Relaxed structures from a DFT study of interstitial Al in As2Se3 (C2/m)

They can include metastable forms and reference structures, such as a clean host or a free molecule. Learned potentials proposed many of the starting structures, and made any amorphous part.

A periodic cell (AlAs20Se30, charge -1), relaxed in r2SCAN+rVV10 with forces of up to 0.11 eV/Å left:
51
Lattice="-0.8078 0 9.4708 6.8407 -9.333 0.0162 6.8407 9.333 0.0162" pbc="T T T"
Se 5.102 -5.583 0.322
Se 5.012 -1.868 0.312
Se 5.11 1.848 0.342
Se 12.009 0.002 0.479
Se 5.175 5.576 0.482
As 9.602 -0.063 1.332
As 2.827 1.876 1.273
As 9.666 3.724 1.293
As 9.59 -3.684 1.355
As 2.713 -1.857 1.425
Al 5.442 7.456 1.891
Se 7.004 -7.269 2.364
Se 7.039 3.528 2.473
Se 6.926 -3.627 2.607
Se 6.929 -0.082 2.608
Se 10.308 -1.874 3.186
Se 3.402 -3.836 3.291
Se 3.363 0.125 3.315
Se 3.333 3.806 3.322
Se 7.329 7.478 3.278
Se 10.196 1.772 3.35
As 7.85 -5.637 3.917
As 7.871 1.796 3.95
As 1.105 0.65 4.053
As 7.97 5.091 4.059
As 7.353 -1.871 4.205
As 5.017 -1.867 5.144
As 4.791 -5.6 5.309
As 4.802 1.856 5.32
As 11.677 0.006 5.427
As 4.847 5.587 5.42
Se 9.477 -3.701 6.387
Se 9.475 -0.051 6.397
Se 2.605 1.961 6.412
Se 9.42 3.653 6.394
Se 2.354 -1.86 6.5
Se 5.768 -3.687 6.632
Se 5.772 -0.059 6.641
Se 5.851 -7.431 6.655
Se 5.871 3.704 6.655
Se 5.803 7.462 6.787
As 10.193 -1.878 8.015
As 3.261 -3.545 8.063
As 3.275 -0.177 8.074
As 10.26 2.08 8.144
As 3.444 3.527 8.145
Se 8.004 -5.645 9.121
Se 7.994 1.902 9.129
Se 7.924 -1.868 9.162
Se 1.034 0.021 9.284
Se 7.874 5.573 9.314

A periodic cell (AlAs20Se30, atomic moments summing to 0.6 μB), relaxed in r2SCAN+rVV10 with forces of up to 0.17 eV/Å left:
51
Lattice="-0.8078 0 9.4708 6.8407 -9.333 0.0162 6.8407 9.333 0.0162" pbc="T T T"
Se 5.064 -1.865 0.215
Se 5.089 -5.618 0.321
Se 5.084 1.89 0.318
Se 11.96 0.008 0.432
Se 5.12 5.588 0.423
As 9.557 -3.694 1.318
As 2.775 -1.865 1.311
As 9.559 -0.039 1.315
As 2.828 1.909 1.302
As 9.674 3.696 1.32
Al 5.336 7.467 1.844
Se 6.907 -3.7 2.572
Se 6.907 -0.033 2.577
Se 7.073 -7.335 2.671
Se 7.085 3.599 2.689
Se 7.342 7.468 3.065
Se 10.231 -1.868 3.178
Se 3.511 -3.846 3.31
Se 3.502 0.114 3.311
Se 10.241 1.756 3.322
Se 3.39 3.839 3.299
As 7.931 -5.467 3.989
As 7.942 1.726 3.997
As 7.225 -1.869 4.146
As 1.264 0.362 4.145
As 8.125 5.222 4.185
As 4.901 -1.868 5.116
As 4.827 -5.61 5.315
As 4.826 1.871 5.319
As 11.684 0.005 5.44
As 4.849 5.593 5.428
Se 2.57 1.947 6.319
Se 9.411 3.651 6.334
Se 9.461 -3.696 6.369
Se 9.462 -0.038 6.376
Se 2.311 -1.868 6.529
Se 5.741 -3.69 6.625
Se 5.742 -0.041 6.626
Se 5.842 -7.448 6.707
Se 5.844 3.714 6.712
Se 5.771 7.465 6.813
As 3.295 -3.583 8.033
As 10.167 -1.868 8.024
As 3.293 -0.145 8.037
As 10.214 2.057 8.133
As 3.366 3.546 8.109
Se 7.948 -5.671 9.137
Se 7.953 1.939 9.141
Se 7.875 -1.866 9.157
Se 1.05 -0.006 9.31
Se 7.893 5.601 9.332

A periodic cell (AlAs20Se30, atomic moments summing to 0.6 μB), relaxed in r2SCAN+rVV10:
51
Lattice="-0.8078 0 9.4708 6.8407 -9.333 0.0162 6.8407 9.333 0.0162" pbc="T T T"
Se 4.865 -1.887 0.224
Se 4.915 -5.518 0.251
Se 11.837 0.032 0.294
Se 4.916 1.833 0.274
Se 4.967 5.584 0.333
As 9.549 0.108 1.263
As 9.425 3.798 1.31
As 9.534 -3.626 1.373
As 2.577 -1.999 1.393
As 2.657 1.745 1.464
Se 7.018 -0.002 2.628
Se 7.007 -3.709 2.689
Se 7.101 -7.483 2.769
Se 7.035 3.733 2.815
Se 7.067 7.439 2.913
Se 3.492 -3.768 3.034
Se 10.225 1.798 2.953
Se 10.237 -1.868 3.106
Se 3.448 0.031 3.11
Se 3.402 3.798 3.107
As 7.952 -1.831 3.967
As 8.025 -5.564 4.065
As 8.047 1.844 4.067
As 1.275 -0.02 4.229
As 8.027 5.559 4.239
As 4.965 -6.367 5.225
As 4.851 -1.683 5.374
As 11.904 0.486 5.389
As 4.943 1.893 5.442
As 5.564 5.538 5.442
Se 9.564 3.548 6.02
Se 2.53 -1.817 6.077
Se 9.476 -3.681 6.202
Se 9.685 -0.006 6.185
Se 2.638 1.936 6.157
Se 5.506 -3.691 6.572
Se 5.772 0.058 6.842
Se 5.97 3.611 6.887
Se 5.96 7.251 6.979
Se 6.032 -7.481 7.109
Al 7.6 -3.617 7.611
As 10.388 -1.885 7.99
As 10.124 1.852 8.104
As 3.207 -3.729 8.21
As 3.134 0.034 8.186
As 3.334 3.756 8.175
Se 7.786 -5.554 9.016
Se 7.84 1.848 9.029
Se 7.705 -1.817 9.089
Se 0.886 0.027 9.198
Se 7.685 5.598 9.219

A periodic cell (AlAs20Se30, charge -1), relaxed in r2SCAN+rVV10:
51
Lattice="-0.8078 0 9.4708 6.8407 -9.333 0.0162 6.8407 9.333 0.0162" pbc="T T T"
Se 4.96 -5.629 0.135
Se 11.792 0.033 0.148
Se 4.966 -1.874 0.213
Se 5.034 5.486 0.187
Se 4.948 1.778 0.295
As 9.468 0.01 1.16
As 2.61 1.798 1.243
As 9.449 3.668 1.161
As 9.559 -3.903 1.29
As 2.614 -1.845 1.385
Se 7.081 7.496 2.745
Se 7.147 -3.787 2.762
Se 7.099 -0.139 2.782
Se 7.114 3.699 2.776
Se 7.085 -7.473 2.866
Se 3.456 -0.051 3.05
Se 3.522 3.671 3.05
Se 3.466 -3.673 3.208
Se 10.386 1.705 3.235
Se 10.422 -1.918 3.384
As 8.044 -1.958 4.126
As 8.083 1.816 4.093
As 8.094 5.575 4.117
As 8.207 -5.679 4.171
As 1.294 -0.029 4.151
Al 11.044 -0.204 5.02
As 4.601 -5.442 5.068
As 4.774 5.608 5.308
As 4.727 -1.877 5.423
As 5.368 1.826 5.525
Se 3.022 1.835 5.828
Se 9.26 3.753 6.147
As 5.174 -7.591 6.222
Se 2.476 -1.868 6.249
Se 9.4 -3.804 6.291
Se 9.068 -0.059 6.366
Se 5.683 7.619 6.352
Se 5.659 -3.806 6.67
Se 5.844 3.789 6.95
Se 7.271 -7.609 7.035
Se 5.739 -0.148 7.008
As 10.136 1.787 7.914
As 3.271 -3.801 8.124
As 10.081 -1.846 8.055
As 3.413 3.709 8.099
As 3.277 -0.071 8.155
Se 7.83 -1.914 9.112
Se 7.792 -5.527 9.218
Se 7.756 5.466 9.156
Se 0.885 -0.133 9.251
Se 7.589 1.807 9.357

A periodic cell (AlAs20Se30, charge -1), relaxed in r2SCAN+rVV10 with forces of up to 0.11 eV/Å left:
51
Lattice="-0.8078 0 9.4708 6.8407 -9.333 0.0162 6.8407 9.333 0.0162" pbc="T T T"
Se 4.925 -5.538 0.207
Se 4.872 -1.875 0.185
Se 11.852 0.09 0.304
Se 4.93 1.811 0.279
Se 4.963 5.596 0.308
As 9.551 0.143 1.204
As 9.507 -3.594 1.381
As 2.675 1.712 1.443
As 9.467 3.871 1.382
As 2.627 -2.06 1.452
Se 7.063 -3.707 2.717
Se 7.026 0.006 2.67
Se 7.12 -7.488 2.766
Se 10.227 1.811 2.942
Se 7.034 3.745 2.854
Se 7.061 7.424 2.932
Se 3.588 -3.766 2.956
Se 10.268 -1.872 3.085
Se 3.464 0.006 3.117
Se 3.44 3.786 3.11
As 8.006 -1.81 3.978
As 8.091 -5.584 4.069
As 8.081 1.863 4.115
As 1.281 -0.023 4.228
As 7.843 5.56 4.368
As 4.984 -6.367 5.202
As 4.788 -1.693 5.369
As 11.927 0.494 5.366
As 4.926 1.885 5.415
As 5.505 5.505 5.365
Se 9.583 3.551 5.991
Se 2.485 -1.812 6.12
Se 9.712 -0.027 6.119
Se 2.623 1.942 6.15
Se 9.422 -3.669 6.282
Se 5.495 -3.698 6.549
Se 5.767 0.04 6.804
Se 5.997 3.586 6.83
Se 5.915 7.222 6.955
Se 6.052 -7.475 7.094
Al 7.54 -3.582 7.677
As 10.409 -1.923 7.925
As 10.14 1.863 8.101
As 3.189 -3.719 8.207
As 3.127 0.036 8.175
As 3.321 3.775 8.196
Se 7.775 -5.552 9.029
Se 7.85 1.822 8.988
Se 7.575 -1.847 9.216
Se 0.894 0.066 9.189
Se 7.685 5.607 9.231

A periodic cell (AlAs40Se60, atomic moments summing to 0.6 μB), relaxed in r2SCAN+rVV10:
101
Lattice="-13.6814 0 -0.0324 -6.0329 9.333 -9.487 -6.0329 -9.333 -9.487" pbc="T T T"
Se -13.811 0 -18.581
As -16.174 -0.116 -17.682
Se -18.647 0.004 -16.248
Se -11.815 1.874 -16.215
Se -11.755 -1.89 -16.15
Se -15.426 -1.917 -15.836
Se -22.243 0.057 -15.848
Se -15.402 1.869 -15.731
As -17.664 -1.886 -14.895
As -10.84 3.751 -14.876
As -10.789 0.013 -14.789
As -17.653 1.845 -14.848
As -10.788 -3.739 -14.749
As -13.315 -3.748 -13.684
As -14.099 -0.007 -13.672
As -14.152 3.731 -13.689
As -20.907 -1.71 -13.645
As -20.904 1.904 -13.567
Se -9.418 -5.807 -12.785
Se -16.292 -3.767 -12.783
Se -9.511 -1.834 -12.834
Se -16.306 -0.022 -12.718
Se -9.501 1.919 -12.688
Se -16.355 3.77 -12.685
Se -9.399 5.636 -12.594
Se -20.208 -3.712 -12.445
Se -13.121 1.863 -12.315
Se -13.119 5.601 -12.254
Se -12.955 -5.628 -12.17
Se -12.994 -1.843 -12.187
Se -19.944 0.065 -12.206
Se -19.906 3.661 -12.168
Al -18.147 -3.702 -11.362
As -15.574 1.902 -10.887
As -15.523 -5.6 -10.847
As -8.787 -3.77 -10.765
As -15.508 -1.85 -10.844
As -8.732 3.78 -10.795
As -15.478 5.608 -10.844
As -8.456 7.445 -10.833
As -8.722 -7.528 -10.734
As -8.784 0.039 -10.743
Se -17.907 -5.6 -9.924
Se -17.937 -1.844 -9.948
Se -17.919 1.913 -9.93
Se -11.031 -7.492 -9.784
Se -11.101 -0.015 -9.781
Se -11.061 3.738 -9.829
Se -17.864 5.629 -9.805
Se -11.025 7.479 -9.794
Se -11.127 -3.766 -9.732
Se -14.663 -7.457 -9.156
Se -7.859 -5.505 -9.168
Se -7.905 -1.891 -9.227
Se -14.731 0.029 -9.234
Se -7.878 1.807 -9.151
Se -14.663 3.712 -9.226
Se -14.612 7.439 -9.192
Se -14.674 -3.693 -9.141
Se -7.834 5.536 -9.104
As -17.072 0.199 -8.266
As -10.2 -5.612 -8.156
As -10.257 -1.844 -8.177
As -17.001 3.837 -8.224
As -10.199 5.638 -8.228
As -16.932 7.333 -8.162
As -16.929 -7.629 -8.105
As -16.915 -3.677 -8.059
As -10.186 1.933 -8.119
Se -5.829 -3.718 -6.751
Se -12.652 -1.849 -6.758
Se -5.87 -0.022 -6.815
Se -12.659 1.861 -6.751
Se -12.628 -5.625 -6.744
Se -5.795 3.749 -6.701
Se -12.649 5.588 -6.745
Se -16.334 1.763 -6.563
Se -16.242 -5.532 -6.354
Se -16.275 -1.861 -6.37
Se -16.101 5.516 -6.436
Se -9.428 -3.716 -6.286
Se -9.418 0.009 -6.302
Se -9.421 3.723 -6.333
As -11.662 -3.734 -5.385
As -4.853 -1.836 -5.443
As -11.657 0.011 -5.38
As -4.836 1.858 -5.411
As -11.641 3.753 -5.367
As -14.867 2.954 -4.229
As -8.076 -1.846 -4.133
As -14.824 0.479 -4.114
As -8.016 1.876 -4.125
As -14.74 -3.724 -3.99
Se -10.291 -1.841 -3.151
Se -10.23 1.873 -3.168
Se -3.308 0.004 -3.107
Se -7.027 0.006 -2.776
Se -13.803 -2.101 -2.517
Se -13.725 1.8 -2.393
As -9.485 -0.025 -1.306
Se -11.788 -0.041 -0.295

A periodic cell (AlAs40Se60, charge -1), relaxed in r2SCAN+rVV10:
101
Lattice="-13.6814 0 -0.0324 -6.0329 9.333 -9.487 -6.0329 -9.333 -9.487" pbc="T T T"
Se -13.808 -0.031 -18.58
As -16.159 -0.112 -17.693
Se -18.658 0.024 -16.224
Se -11.825 1.87 -16.18
Se -11.801 -1.902 -16.127
Se -15.424 -1.912 -15.82
Se -22.258 0.054 -15.814
Se -15.384 1.881 -15.692
As -17.663 -1.878 -14.887
As -10.821 0.011 -14.78
As -17.662 1.855 -14.826
As -10.801 3.755 -14.832
As -11.083 -3.76 -14.643
As -14.236 0.082 -13.812
As -13.458 -3.757 -13.748
As -14.178 3.776 -13.727
As -20.966 -1.672 -13.633
As -20.938 1.926 -13.591
Se -16.393 -0.009 -12.764
Se -9.395 -5.795 -12.711
Se -16.386 -3.751 -12.734
Se -9.552 -1.823 -12.74
Se -9.536 1.918 -12.685
Se -16.387 3.801 -12.714
Se -9.434 5.649 -12.619
Se -20.22 -3.706 -12.501
Se -13.175 1.894 -12.392
Se -13.114 5.64 -12.289
Se -13.008 -5.653 -12.205
Se -13.114 -1.859 -12.222
Se -19.971 0.082 -12.209
Se -19.93 3.683 -12.202
Al -18.224 -3.673 -11.296
As -15.578 -5.605 -10.861
As -15.489 -1.873 -10.923
As -15.599 1.939 -10.913
As -15.502 5.641 -10.852
As -8.72 -7.508 -10.751
As -8.765 -3.772 -10.835
As -8.814 0.042 -10.768
As -8.741 3.794 -10.792
As -8.466 7.452 -10.839
Se -17.93 1.908 -9.963
Se -17.955 -5.588 -9.891
Se -11.021 -7.493 -9.814
Se -11.128 -3.793 -9.795
Se -18.041 -1.867 -9.829
Se -11.131 0.007 -9.835
Se -11.08 3.778 -9.847
Se -17.85 5.667 -9.798
Se -11.011 7.497 -9.802
Se -14.719 0.064 -9.266
Se -14.665 3.714 -9.286
Se -14.686 -7.464 -9.167
Se -7.862 -5.508 -9.167
Se -14.693 -3.682 -9.201
Se -7.939 -1.859 -9.202
Se -14.608 7.464 -9.227
Se -7.906 1.846 -9.142
Se -7.829 5.55 -9.132
As -17.044 0.24 -8.327
As -10.218 -5.562 -8.224
As -10.263 -1.825 -8.206
As -16.962 3.903 -8.174
As -10.213 5.625 -8.224
As -16.947 -7.65 -8.111
As -16.953 -3.627 -8.089
As -10.212 1.93 -8.147
As -16.884 7.271 -8.071
Se -12.715 -1.846 -6.754
Se -5.873 0.008 -6.799
Se -12.695 1.867 -6.753
Se -12.629 5.601 -6.778
Se -12.645 -5.616 -6.737
Se -5.812 -3.696 -6.712
Se -5.849 3.764 -6.716
Se -16.339 1.801 -6.558
Se -16.057 5.52 -6.5
Se -16.268 -1.838 -6.38
Se -9.474 0.003 -6.359
Se -16.235 -5.536 -6.321
Se -9.457 -3.685 -6.327
Se -9.434 3.71 -6.35
As -11.692 -3.718 -5.394
As -4.828 -1.823 -5.422
As -11.706 0.003 -5.388
As -4.864 1.847 -5.448
As -11.654 3.753 -5.386
As -14.86 2.962 -4.199
As -8.073 -1.828 -4.138
As -14.815 0.463 -4.099
As -8.034 1.875 -4.127
As -14.783 -3.708 -4.036
Se -10.316 -1.83 -3.188
Se -10.271 1.873 -3.219
Se -3.326 0.019 -3.122
Se -7.037 0.013 -2.778
Se -13.823 -2.087 -2.579
Se -13.704 1.787 -2.391
As -9.54 -0.025 -1.302
Se -11.814 -0.004 -0.29

A periodic cell (AlAs40Se60, atomic moments summing to 0.6 μB), relaxed in r2SCAN+rVV10:
101
Lattice="-13.6814 0 -0.0324 -6.0329 9.333 -9.487 -6.0329 -9.333 -9.487" pbc="T T T"
Se -13.812 -0.009 -18.601
As -16.168 -0.116 -17.684
Se -18.636 0.007 -16.232
Se -11.818 1.879 -16.199
Se -11.753 -1.901 -16.14
Se -15.412 -1.913 -15.83
Se -22.238 0.064 -15.845
Se -15.384 1.868 -15.733
As -17.648 -1.892 -14.879
As -10.839 3.747 -14.856
As -10.785 0.008 -14.782
As -17.639 1.84 -14.836
As -10.791 -3.75 -14.745
As -13.322 -3.741 -13.686
As -14.089 0.004 -13.682
As -14.151 3.732 -13.703
As -20.902 -1.701 -13.641
As -20.904 1.912 -13.565
Se -9.427 -5.803 -12.782
Se -16.296 -3.766 -12.796
Se -9.518 -1.828 -12.827
Se -16.304 -0.031 -12.724
Se -9.51 1.919 -12.693
Se -16.355 3.757 -12.692
Se -9.414 5.631 -12.61
Se -20.209 -3.721 -12.462
Se -13.118 1.87 -12.311
Se -13.114 5.608 -12.265
Se -12.96 -5.631 -12.179
Se -12.982 -1.844 -12.193
Se -19.943 0.072 -12.202
Se -19.911 3.677 -12.176
Al -18.15 -3.697 -11.369
As -15.531 -5.607 -10.855
As -15.571 1.905 -10.885
As -8.786 -3.768 -10.769
As -15.505 -1.846 -10.834
As -8.738 3.784 -10.792
As -15.476 5.606 -10.846
As -8.471 7.448 -10.847
As -8.731 -7.531 -10.743
As -8.791 0.044 -10.743
Se -17.915 -5.593 -9.931
Se -17.938 -1.839 -9.946
Se -17.914 1.916 -9.926
Se -11.029 -7.488 -9.789
Se -11.106 -0.008 -9.791
Se -11.062 3.744 -9.825
Se -17.867 5.637 -9.814
Se -11.016 7.48 -9.803
Se -11.132 -3.767 -9.74
Se -14.666 -7.457 -9.17
Se -7.861 -5.514 -9.164
Se -7.918 -1.887 -9.216
Se -14.732 0.024 -9.213
Se -14.667 3.708 -9.224
Se -14.613 7.434 -9.193
Se -14.673 -3.702 -9.141
Se -7.879 1.817 -9.142
Se -7.824 5.545 -9.119
As -17.07 0.199 -8.259
As -10.2 -5.61 -8.156
As -10.266 -1.844 -8.177
As -17.007 3.839 -8.224
As -10.186 5.635 -8.228
As -16.932 7.332 -8.164
As -16.928 -7.631 -8.106
As -16.91 -3.678 -8.051
As -10.187 1.928 -8.111
Se -5.873 -0.024 -6.803
Se -12.628 -5.623 -6.722
Se -5.829 -3.71 -6.733
Se -12.667 -1.854 -6.734
Se -12.657 1.85 -6.736
Se -5.795 3.749 -6.715
Se -12.63 5.585 -6.742
Se -16.331 1.771 -6.55
Se -16.273 -1.852 -6.364
Se -16.102 5.517 -6.432
Se -16.243 -5.529 -6.347
Se -9.425 -3.713 -6.281
Se -9.425 0.002 -6.299
Se -9.404 3.717 -6.333
As -11.663 -3.736 -5.365
As -4.851 -1.844 -5.426
As -11.665 0.001 -5.361
As -4.844 1.847 -5.418
As -11.627 3.751 -5.358
As -14.863 2.964 -4.209
As -8.066 -1.85 -4.146
As -14.813 0.459 -4.099
As -8.01 1.872 -4.139
As -14.757 -3.716 -4.013
Se -10.29 -1.85 -3.168
Se -10.234 1.863 -3.184
Se -3.325 0.005 -3.123
Se -7.024 0.005 -2.783
Se -13.818 -2.08 -2.566
Se -13.721 1.795 -2.39
As -9.489 -0.032 -1.313
Se -11.792 -0.038 -0.3

A periodic cell (AlAs20Se30, charge -1), relaxed in r2SCAN+rVV10:
51
Lattice="-0.8078 0 9.4708 6.8407 -9.333 0.0162 6.8407 9.333 0.0162" pbc="T T T"
Se 5.032 5.574 0.094
Se 5.108 -1.855 0.232
Se 11.955 0.012 0.215
Se 5.099 -5.652 0.319
Se 4.976 1.957 0.273
As 9.576 -3.672 0.877
As 2.672 1.837 1.269
As 9.643 3.675 1.298
As 2.797 -1.916 1.402
As 9.746 0.117 1.63
Se 7.002 0.207 2.648
Se 7.29 7.382 2.743
Se 6.96 -3.522 2.797
Se 7.038 3.825 2.825
Se 7.144 -7.744 3.101
Se 10.802 -1.817 3.171
Se 3.688 0.002 3.16
Se 10.482 1.801 3.224
Se 3.62 -3.73 3.27
Se 3.351 3.699 3.382
Al 9.185 -3.44 3.672
As 7.194 -1.625 4.245
As 1.492 -0.222 4.187
As 8.205 5.548 4.165
As 7.532 1.94 4.298
As 8.171 -6.198 4.702
As 11.386 0.114 5.116
As 4.853 -1.819 5.213
As 5.133 1.886 5.227
As 4.755 -5.542 5.392
As 4.973 5.682 5.423
Se 9.435 -3.656 6.139
Se 9.31 0.056 6.339
Se 9.35 3.767 6.33
Se 2.297 1.705 6.356
Se 2.312 -1.934 6.573
Se 5.666 -7.404 6.684
Se 5.762 -3.655 6.669
Se 5.713 0.017 6.732
Se 5.766 7.542 6.664
Se 5.793 3.655 6.822
As 10.236 -1.687 8.033
As 3.372 3.552 8.047
As 3.325 -3.718 8.083
As 3.259 -0.254 8.108
As 10.259 1.883 8.191
Se 7.892 -1.853 9.042
Se 7.805 -5.654 9.19
Se 0.966 -0.06 9.35
Se 7.915 1.878 9.34
Se 7.912 5.555 9.316

A periodic cell (AlAs20Se30, charge -1), relaxed in r2SCAN+rVV10 with forces of up to 0.18 eV/Å left:
51
Lattice="-0.8078 0 9.4708 6.8407 -9.333 0.0162 6.8407 9.333 0.0162" pbc="T T T"
Se 4.982 -5.538 0.348
Se 4.905 -1.852 0.419
Se 12.002 0.064 0.43
Se 4.956 1.833 0.353
Se 5.151 5.553 0.414
As 9.601 -3.651 1.338
As 2.596 -1.848 1.3
As 9.619 -0.052 1.343
As 2.617 1.904 1.34
As 9.479 3.719 1.348
Se 7.024 -7.432 2.696
Se 7.128 -3.742 2.705
Se 7.13 0.037 2.701
Se 7.054 3.727 2.675
Se 6.956 7.472 2.796
Se 3.347 -3.717 3.14
Se 3.332 0.011 3.138
Se 3.444 3.668 3.123
Se 10.306 -1.86 3.211
Se 10.301 1.952 3.157
As 8.038 -1.849 3.998
As 1.093 0.035 4.028
As 7.953 5.591 4.044
As 8.07 -5.601 4.061
As 8.075 1.897 4.052
As 4.826 -1.851 5.384
As 4.986 -5.498 5.504
As 4.998 1.796 5.529
As 12.103 0.352 5.615
As 5.274 5.232 5.603
Se 9.715 -3.949 6.027
Se 9.696 0.225 6.036
Se 2.566 -1.855 6.235
Se 2.697 1.857 6.316
Se 9.535 3.764 6.342
Se 5.868 7.476 6.633
Se 5.854 -3.578 6.765
Se 5.859 -0.142 6.778
Se 5.965 -7.138 6.981
Se 5.968 3.423 7.021
As 8.963 -1.863 7.267
As 3.281 -3.676 8.184
As 3.274 -0.039 8.181
As 10.221 1.991 8.232
As 3.361 3.635 8.216
Al 11.086 -1.858 8.459
Se 7.894 -5.521 9.142
Se 0.975 0.005 9.088
Se 7.911 1.812 9.148
Se 7.824 5.604 9.11
Se 7.601 -1.845 9.482

A periodic cell (AlAs20Se30, net moment 1 μB), relaxed in HSE06:
51
Lattice="-0.8078 0 9.4708 6.8407 -9.333 0.0162 6.8407 9.333 0.0162" pbc="T T T"
Se 4.9 -5.498 0.234
Se 4.835 -1.889 0.226
Se 11.822 0.061 0.279
Se 4.868 1.823 0.268
Se 4.929 5.575 0.309
As 9.569 0.151 1.228
As 9.44 3.805 1.293
As 9.53 -3.597 1.356
As 2.572 -2.015 1.381
As 2.637 1.723 1.476
Se 7.027 -3.696 2.749
Se 7.034 0.007 2.658
Se 7.107 -7.492 2.827
Se 7.049 3.733 2.824
Se 3.479 -3.778 3.015
Se 10.211 1.795 2.954
Se 7.083 7.424 2.956
Se 10.236 -1.874 3.062
Se 3.436 0.033 3.107
Se 3.399 3.791 3.101
As 7.998 -1.826 3.978
As 8.034 1.83 4.044
As 8.056 -5.565 4.074
As 1.295 -0.031 4.246
As 8.067 5.546 4.228
As 4.959 -6.36 5.247
As 4.868 -1.665 5.396
As 11.895 0.508 5.376
As 4.916 1.89 5.445
As 5.571 5.509 5.435
Se 2.569 -1.815 6.041
Se 9.586 3.544 6.031
Se 9.486 -3.668 6.208
Se 9.699 0.005 6.192
Se 2.631 1.926 6.163
Se 5.485 -3.666 6.595
Se 5.754 0.076 6.847
Se 5.959 3.592 6.853
Se 5.923 7.221 6.972
Se 6.02 -7.497 7.104
Al 7.6 -3.607 7.617
As 10.384 -1.908 7.94
As 10.134 1.837 8.085
As 3.206 -3.726 8.219
As 3.119 0.052 8.195
As 3.304 3.76 8.186
Se 7.795 -5.563 8.995
Se 7.862 1.855 9.014
Se 7.728 -1.823 9.115
Se 0.889 0.026 9.213
Se 7.691 5.596 9.239

A periodic cell (AlAs20Se30, charge -1), relaxed in HSE06:
51
Lattice="-0.8078 0 9.4708 6.8407 -9.333 0.0162 6.8407 9.333 0.0162" pbc="T T T"
Se 4.91 -5.511 0.169
Se 4.826 -1.89 0.196
Se 11.862 0.179 0.309
Se 4.885 1.814 0.294
Se 4.91 5.607 0.291
As 9.599 0.24 1.14
As 9.5 -3.518 1.392
As 2.607 -2.066 1.431
As 9.489 3.905 1.374
As 2.642 1.683 1.488
Se 7.038 0.016 2.722
Se 7.143 -7.494 2.836
Se 7.085 -3.677 2.814
Se 7.028 3.729 2.813
Se 3.534 -3.777 2.944
Se 10.206 1.832 2.936
Se 7.067 7.409 2.955
Se 10.285 -1.872 3.065
Se 3.462 -0.011 3.112
Se 3.461 3.733 3.166
As 8.066 -1.794 4.021
As 8.136 -5.592 4.102
As 8.057 1.846 4.073
As 1.319 -0.051 4.263
As 7.751 5.518 4.348
As 5.003 -6.337 5.218
As 11.936 0.543 5.306
As 5.44 5.435 5.307
As 4.829 -1.681 5.398
As 4.887 1.857 5.405
Se 9.635 3.544 6.005
Se 2.531 -1.799 6.085
Se 9.749 -0.001 6.089
Se 2.609 1.905 6.164
Se 9.407 -3.638 6.287
Se 5.493 -3.675 6.598
Se 5.991 3.549 6.744
Se 5.747 0.05 6.825
Se 5.853 7.154 6.886
Se 6.065 -7.496 7.066
Al 7.548 -3.584 7.73
As 10.41 -1.955 7.793
As 10.185 1.877 8.074
As 3.186 -3.721 8.198
As 3.108 0.048 8.167
As 3.302 3.741 8.292
Se 7.898 1.823 8.927
Se 7.792 -5.582 9.025
Se 0.906 0.073 9.216
Se 7.689 5.622 9.239
Se 7.579 -1.875 9.297

A periodic cell (AlAs20Se30, net moment 1 μB), relaxed in DD-RSH-CAM with forces of up to 0.10 eV/Å left:
51
Lattice="-0.8078 0 9.4708 6.8407 -9.333 0.0162 6.8407 9.333 0.0162" pbc="T T T"
Se 4.895 -5.513 0.238
Se 4.838 -1.89 0.222
Se 11.818 0.049 0.275
Se 4.878 1.828 0.27
Se 4.937 5.584 0.317
As 9.543 0.131 1.248
As 9.425 3.803 1.3
As 9.517 -3.622 1.364
As 2.57 -2.006 1.391
As 2.637 1.734 1.472
Se 7.023 -3.708 2.724
Se 7.028 0.008 2.652
Se 7.114 -7.486 2.811
Se 7.058 3.739 2.826
Se 7.094 7.423 2.946
Se 3.486 -3.772 3.013
Se 10.222 1.801 2.95
Se 10.249 -1.875 3.063
Se 3.46 0.033 3.11
Se 3.413 3.791 3.092
As 7.995 -1.83 3.967
As 8.055 -5.562 4.075
As 8.05 1.837 4.057
As 1.302 -0.024 4.238
As 8.071 5.549 4.241
As 4.972 -6.362 5.238
As 4.855 -1.679 5.377
As 11.902 0.501 5.391
As 4.919 1.89 5.433
As 5.572 5.525 5.432
Se 9.584 3.538 6.018
Se 2.549 -1.816 6.059
Se 9.489 -3.674 6.193
Se 9.693 0.002 6.188
Se 2.628 1.939 6.155
Se 5.491 -3.68 6.593
Se 5.742 0.065 6.838
Se 5.943 3.6 6.861
Se 5.917 7.234 6.988
Se 6.021 -7.483 7.123
Al 7.605 -3.613 7.61
As 10.366 -1.893 7.976
As 10.129 1.846 8.096
As 3.198 -3.732 8.216
As 3.13 0.044 8.191
As 3.317 3.76 8.182
Se 7.796 -5.561 9.006
Se 7.848 1.857 9.02
Se 7.726 -1.825 9.101
Se 0.891 0.029 9.216
Se 7.686 5.603 9.233
